Within MACE-MPA-0+D3(BJ) (machine-learned potential), ordered In0.5Ga0.5As0.25Sb0.75 in R3m is found to have a Voigt–Reuss–Hill shear modulus of 21.40 GPa, an E_Hill of 56.37 GPa, a single-crystal elastic constant C11 of 86.65 GPa, a single-crystal elastic constant C12 of 36.09 GPa, a single-crystal elastic constant C13 of 30.55 GPa and a single-crystal elastic constant C33 of 94.13 GPa.

Within DFT-PBE, O6 Pb1 Sn2 Sr1 in P4/mmm is found to have a Voigt–Reuss–Hill shear modulus of 83.75 GPa, an E_Hill of 210.5 GPa, a single-crystal elastic constant C11 of 267.4 GPa, a single-crystal elastic constant C12 of 82.55 GPa and a single-crystal elastic constant C13 of 82.26 GPa.

Within PET-OMat-S (machine-learned potential), Al3AsBi2 in P3m1 is found to have a Voigt–Reuss–Hill shear modulus of 26.09 GPa, an E_Hill of 65.55 GPa, a single-crystal elastic constant C11 of 82.13 GPa, a single-crystal elastic constant C12 of 28.10 GPa, a single-crystal elastic constant C13 of 22.23 GPa and a single-crystal elastic constant C33 of 94.33 GPa.

Sn6S5Se in P-3m1 (on the lattice of Pb6S5Se) was studied in DFT-PBEsol, where its Voigt–Reuss–Hill shear modulus equals 28.62 GPa, its E_Hill equals 70.07 GPa, its single-crystal elastic constant C11 equals 78.52 GPa, its single-crystal elastic constant C12 equals 20.31 GPa, its single-crystal elastic constant C13 equals 28.50 GPa and its single-crystal elastic constant C33 equals 69.36 GPa.

Within DFT (LDA), rock-salt SnTe is found to have a Voigt–Reuss–Hill shear modulus of 33.48 GPa, an E_Hill of 81.83 GPa, a Poisson's ratio (Hill) of 0.222, a longitudinal sound speed in the polycrystalline material of 3.741 km s⁻¹, a polycrystalline transverse sound velocity of 2.236 km s⁻¹ and a θD from the mean sound velocity of 235.7 K. As measured, it has a shear modulus of 19.7 GPa (ultrasonic pulse echo), a Young's modulus of 51.2 GPa (ultrasonic pulse echo), a Poisson's ratio of 0.3 (ultrasonic pulse echo), a longitudinal speed of sound of 3.25 km/s (ultrasonic pulse echo), a transverse speed of sound of 1838 m/s and a Debye temperature of 175 K (cubic NaCl, calorimetric, three-dimensional Debye fit, 50 K to room temperature).

ordered Mg0.5Zn0.5GeO3 in R3 was studied in SevenNet-l3i5 (machine-learned potential), where its Voigt–Reuss–Hill shear modulus equals 70.55 GPa, its E_Hill equals 184.7 GPa, its single-crystal elastic constant C11 equals 316.4 GPa, its single-crystal elastic constant C12 equals 133.6 GPa, its single-crystal elastic constant C13 equals 78.63 GPa and its single-crystal elastic constant C33 equals 254.7 GPa.

H1 S1 in P41212 was studied in r2SCAN+D3(BJ), where its Voigt–Reuss–Hill shear modulus equals 5.15 GPa, its E_Hill equals 13.41 GPa, its single-crystal elastic constant C11 equals 15.52 GPa, its single-crystal elastic constant C12 equals 10.54 GPa and its single-crystal elastic constant C13 equals 8.13 GPa.

Within SevenNet-0 (machine-learned potential), Sr2Ca2Bi2O in Imm2 is found to have a Voigt–Reuss–Hill shear modulus of 12.77 GPa and an E_Hill of 33.29 GPa.

Within DFT-r2SCAN, Au3 Rb1 Se2 in P-3m1 is found to have a Voigt–Reuss–Hill shear modulus of 5.90 GPa, an E_Hill of 15.62 GPa, a single-crystal elastic constant C11 of 23.81 GPa, a single-crystal elastic constant C12 of 13.30 GPa and a single-crystal elastic constant C13 of 11.64 GPa.

Ga1 P1 in P-6m2 was studied in GFN1-xTB (tight binding), where its Voigt–Reuss–Hill shear modulus equals 21.17 GPa, its E_Hill equals 57.97 GPa, its energy relative to zinc blende equals 498.8 meV per atom and its Poisson's ratio (Hill) equals 0.369. Measurements on Ga1 P1 (F-43m) find a shear modulus of 56.5 GPa, a Young's modulus of 139 GPa (polycrystal, 298 K) and a Poisson's ratio of 0.31 (single crystal).

Within AM05, alpha-cristobalite SiO2 in P41212 is found to have a Voigt–Reuss–Hill shear modulus of 43.28 GPa, an E_Hill of 75.19 GPa, a single-crystal elastic constant C11 of 69.00 GPa, a single-crystal elastic constant C12 of 2.89 GPa, a single-crystal elastic constant C13 of -2.46 GPa and a single-crystal elastic constant C33 of 48.44 GPa. As measured, it has a shear modulus of 39.1 GPa (Hill average of Brillouin-scattering elastic constants), a Young's modulus of 65 GPa (low cristobalite, 296 K), a C11 of 59.4 GPa (Brillouin scattering), a C12 of 3.8 GPa (single crystal, Brillouin scattering), a C13 of -4.4 GPa (Brillouin scattering) and a C33 of 42.4 GPa (single crystal, Brillouin scattering).

MgCoO2 in Pmmm was studied in PET-OMat-S (machine-learned potential), where its Voigt–Reuss–Hill shear modulus equals 91.41 GPa and its E_Hill equals 228.9 GPa.

Within PET-OMat-S (machine-learned potential), Al1 N3 Y2 in P-3m1 is found to have a Voigt–Reuss–Hill shear modulus of 77.58 GPa, an E_Hill of 202.0 GPa, a single-crystal elastic constant C11 of 288.1 GPa, a single-crystal elastic constant C12 of 131.4 GPa, a single-crystal elastic constant C13 of 83.52 GPa and a single-crystal elastic constant C33 of 356.3 GPa.

Within PET-OMat-S (machine-learned potential), Ni6 Si1 Te2 in I4mm is found to have a Voigt–Reuss–Hill shear modulus of 43.43 GPa, an E_Hill of 116.0 GPa, a single-crystal elastic constant C11 of 179.6 GPa, a single-crystal elastic constant C12 of 63.16 GPa, a single-crystal elastic constant C13 of 104.5 GPa and a single-crystal elastic constant C33 of 156.0 GPa.

GaAl2P3 in I-4m2 was studied in GFN1-xTB (tight binding), where its Voigt–Reuss–Hill shear modulus equals 36.97 GPa, its E_Hill equals 93.66 GPa, its single-crystal elastic constant C11 equals 123.4 GPa, its single-crystal elastic constant C12 equals 28.13 GPa, its single-crystal elastic constant C13 equals 49.90 GPa and its single-crystal elastic constant C33 equals 99.63 GPa.

Within SevenNet-0 (machine-learned potential), Ag3Cu3Sn2 in Pm is found to have a Voigt–Reuss–Hill shear modulus of 14.92 GPa and an E_Hill of 42.43 GPa.